According to rev-vdW-DF2, BiSb7O12 (P1) has a volume per atom of 16.1 Å^3/atom.
At the r²SCAN level, dicobalt boride (I4/mcm, tetragonal) (+2.4% biaxial strain in the (001) plane) (remark: doubtful) shows a volume per atom of 8.8 Å^3/atom. Experiment gives unstrained Co2B (I4/mcm) a volume of 8.85 Å³/atom (diffraction).
According to r²SCAN, PbSnO3 (R-3) has a volume per atom of 17.2 Å^3/atom. In experiments on PbSnO3 (Fd-3m), the volume is 15.39 Å³/atom (diffraction).
At the SevenNet-0+D3(BJ) (machine-learned potential) level, AlIn2Se3 (P1, triclinic) (+2.4% uniaxial strain along [010]) shows a volume per atom of 28.4 Å^3/atom.